First-principles data

Compound	Symmetry	System	experimental value	Functional	Remark	Cell volume per atom [Å^3/atom]
PtRuNiSi3	Pm	-	-	GGA-PBEsol	-	12.9
As2S3	R-3c	-	As2S3 (P21/c): volume 23.14 Å³/atom (diffraction)	r²SCAN	doubtful: it relaxed to a cell whose proportions differ from the given one's by over 8%	27.5
Cd3MgS2Se2	Cmmm	+0.5% uniaxial strain along [010]	-	r²SCAN	-	21.2
Cu2TiO4	Fd-3m	-	-	r²SCAN	-	10.5
La3Pt3InGaSn	Pm	-4.5% biaxial strain in the (100) plane	-	r²SCAN	-	22.3
TaAs	I41md	-2% uniaxial strain along [100]	-	PET-OMat-S (machine-learned potential)	-	17.5
Cu2GeO3	Imm2	-	-	MACE-MPA-0 (machine-learned potential)	-	12.5
SrGaF5	Immm	-	-	GGA-PBEsol	-	16.0
Ga3SiCP2N	Pm	-	-	MACE-MPA-0 (machine-learned potential)	-	15.1
Hf2FeIr3	Cmmm	-	-	N12	-	15.3
Sr2ZrSnO6	Pmm2	-	-	GGA-PBEsol	-	13.7
WGeO4	P4/mmm	-	-	PET-MAD-S 1.6 (machine-learned potential)	-	9.9
LaPtSbO6	P-31m	-	-	SevenNet-0 (machine-learned potential)	-	14.5
hunchunite (Au2Pb)	-	-0.5% biaxial strain in the (001) plane	unstrained Au2Pb (Fd-3m): volume 20.75 Å³/atom (diffraction)	GGA-PBEsol	-	20.9
C54 RuAl2	-	-	-	optB86b-vdW	-	13.9
Ru6Al4CuNi	P3m1	-	-	GGA-PBEsol	-	13.4